monoclinic Ta₂NbC₃ (#12) / DFT-PBEsol / V/N 11.0 Å³ per atom
cubic CdAg₃ (#221) / DFT-PBEsol / V/N 17.3 Å³ per atom
Ag3In2BiO6 (C2/m) / r2SCAN+rVV10 / V/N 15.6 Å³ per atom
YCl3 (C2/m) / PET-OMAD-S+D3(BJ) (machine-learned potential) / V/N 28.2 Å³ per atom; vs measured: volume 31.05 Å³/atom (diffraction)
diamond-cubic germanium / PET-MAD-S 1.6 (machine-learned potential) / V/N 23.0 Å³ per atom; vs measured: volume 22.63 Å³/atom (diffraction)
perovskite barium zirconium sulfide (#62) / DFT-PBE / V/N 25.3 Å³ per atom
L10 PdPt / LAK / V/N 16.1 Å³ per atom
normal spinel magnesium aluminum oxide / rigid-ion Morse (force field) / V/N 9.4 Å³ per atom; vs measured: volume 9.42 Å³/atom (diffraction)
rhombohedral RuIrSi₄ (#166) / DFT-PBEsol / V/N 15.0 Å³ per atom
2H-SiC (P63mc) / DFT-PBE / V/N 10.5 Å³ per atom; vs measured: volume 10.34 Å³/atom (diffraction)
GeSiC (P3m1) / DFT-PBE / V/N 14.3 Å³ per atom
Hg5S3Te2 (R3m) / Stillinger-Weber (force field) / V/N 28.1 Å³ per atom